[DFT-PBEsol] γ-Fe, -1% uniaxial strain parallel to [110]: net spin moment = 0.37 Bohr magnetons per atom [measured: Fe (fcc, Fm-3m): saturation moment per atom = 2.5 μB (film, metastable fcc, epitaxial, high-spin, lattice constant 3.65 A)]
[DFT-r2SCAN] Ba2MnSe4 (#69), [100] axis strained by -3%, remaining dimensions unchanged (remark: not the ground state): net spin moment = 0.00 Bohr magnetons per atom
[DFT-r2SCAN] Ba2CoNiSb2 (#187): net spin moment = 0.38 Bohr magnetons per atom
[OFR2] PbMoF6 (#166): net spin moment = 0.25 Bohr magnetons per atom
[DFT-PBEsol] CrVZrN3 (#156), under biaxial strain of +1.5% in the (0001) plane, other dimensions fixed: net spin moment = 0.39 Bohr magnetons per atom
[DFT-PBEsol] MnAu6Ag2 (#12), -1.2% (100) biaxial strain: net spin moment = 0.47 Bohr magnetons per atom
[rVV10] TiVFeCo (#216), +1.6% (001) biaxial strain: net spin moment = 0.44 Bohr magnetons per atom
[DFT (LDA)] quaternary Heusler MnFeCoGa (#216), +1.5% (001) biaxial strain: net spin moment = 0.77 Bohr magnetons per atom [measured: unstrained MnFeCoGa (F-43m): saturation moment per atom = 0.8025 μB (5 K, SQUID magnetometry)]